K3TlO3 (C2/m)
functional: an optimally tuned hybrid with spin-orbit coupling
computed energy band gap: 3.6 eV

monoclinic Ca2TiGeO6 (P2_1/c)
functional: HSE06
computed energy band gap: 4.9 eV

tetragonal Sr2CuGaO3S (P4/nmm)
functional: HSE06
computed energy band gap: 2.1 eV
experiment: band gap = 2.43 eV (powder, diffuse reflectance)

orthorhombic PbN2S2 (P2_12_12_1)
functional: HSE06
computed energy band gap: 1.7 eV

rhombohedral Ca2PH (R-3m)
functional: DD-r2SCANH
computed energy band gap: 2.3 eV

orthorhombic PbAl2O4 (lead aluminate) (Ama2)
functional: HSE06
computed energy band gap: 5.2 eV

anti-Ruddlesden–Popper Ca4As2O
functional: HSE06
computed energy band gap: 1.9 eV

AuSeBr (P21/m)
functional: HSE06+D3
computed energy band gap: 1.2 eV

TlOF (P4/nmm)
functional: PBE
computed energy band gap: 0.0 eV

hexagonal Ba2ZrGeO6 (P6_3/mmc)
functional: r2SCAN
computed energy band gap: 4.1 eV

Cd3SeO6 (R3)
functional: HSE06
computed energy band gap: 1.9 eV

Cs2Ca3Ge8 (R-3)
functional: HSE06
computed energy band gap: 1.3 eV

Na11Au9 (R-3m)
functional: r2SCAN
computed energy band gap: 0.0 eV

CaZn2As2 (P-3m1)
functional: DD-r2SCANH with spin-orbit coupling
computed energy band gap: 1.3 eV

CsPb2InO6 (C2/m)
functional: HSE06
computed energy band gap: 2.9 eV

tetragonal Rb2CdCl4 (rubidium tetrachlorocadmate) (I4/mmm)
functional: DD-r2SCANH with spin-orbit coupling
computed energy band gap: 6.7 eV